Simulation summary

formula  space group  case  theory  remark  result  observed
MoTaS₂Se₂  P6̄m2, no. 187  -3% (0001) biaxial strain  GGA-PBE  -  near-Fermi-level density of states (DOS, window half-width ≈ 0.2 eV) 0.601 states/eV per atom  -
Sn₂CGe  P4̄m2, no. 115  -  GGA-PBE  -  near-Fermi-level density of states (DOS, window half-width ≈ 0.2 eV) 0.188 states/eV per atom; average Fermi velocity 3.724 10⁵ m/s; shear modulus (VRH average) 36.61 GPa; Young's modulus (Voigt–Reuss–Hill average) 93.25 GPa; elastic modulus C11 112.3 GPa; elastic modulus C12 44.64 GPa  -
WTiN₂  P3m1, no. 156  -  LAK  -  near-Fermi-level density of states (DOS, window half-width ≈ 0.2 eV) 0.152 states/eV per atom; average Fermi velocity 3.176 10⁵ m/s  -
TaNbTi₂Si₄  Pmmm, no. 47  +1.6% biaxial strain parallel to (010), zero out-of-plane strain  GGA-PBEsol  -  near-Fermi-level density of states (DOS, window half-width ≈ 0.2 eV) 0.561 states/eV per atom  -
Ni₄GeSi₃  R3, no. 146  -1.5% biaxial strain parallel to (112̄0), zero out-of-plane strain  RPBE  -  near-Fermi-level density of states (DOS, window half-width ≈ 0.2 eV) 0.361 states/eV per atom; E(ε) − E(0) 6.338 meV/atom; half-trace of the in-plane stress tensor (compression negative) -5.655 GPa  -
AuBi4  Ccce  on the lattice of AuSn4  GGA-PBE  doubtful  near-Fermi-level density of states (DOS, window half-width ≈ 0.2 eV) 0.492 states/eV per atom  -
Co  Fm3̄m, no. 225  -  r²SCAN  -  near-Fermi-level density of states (DOS, window half-width ≈ 0.2 eV) 0.649 states/eV per atom; average Fermi velocity 5.397 10⁵ m/s; spin polarization around the Fermi energy -60.70 %; maximum local spin moment 1.909 μ_B  Co (cubic close-packed (fcc), nanocrystalline, Fm-3m): ordered moment = 1.8 μB (film, 21.6 nm, for Co, 300 K, SQUID magnetometry)
MoW  R3̄m, no. 166  -  RPBE  -  near-Fermi-level density of states (DOS, window half-width ≈ 0.2 eV) 0.787 states/eV per atom  -
rocksalt TaC  -  -  GGA-PBE  -  near-Fermi-level density of states (DOS, window half-width ≈ 0.2 eV) 0.322 states/eV per atom; average Fermi velocity 9.457 10⁵ m/s  -
PtIr₇  Cmmm, no. 65  -2.4% (010) biaxial strain  rSCAN  -  near-Fermi-level density of states (DOS, window half-width ≈ 0.2 eV) 0.912 states/eV per atom  -
ReNbS₄  P6̄m2, no. 187  -  LDA  -  near-Fermi-level density of states (DOS, window half-width ≈ 0.2 eV) 0.711 states/eV per atom; maximum local spin moment 0.000 μ_B  -
Ru₂LaRbO₆  P4/mmm, no. 123  -  r²SCAN  -  near-Fermi-level density of states (DOS, window half-width ≈ 0.2 eV) 0.334 states/eV per atom; spin polarization around the Fermi energy -61.26 %; maximum local spin moment 1.431 μ_B  -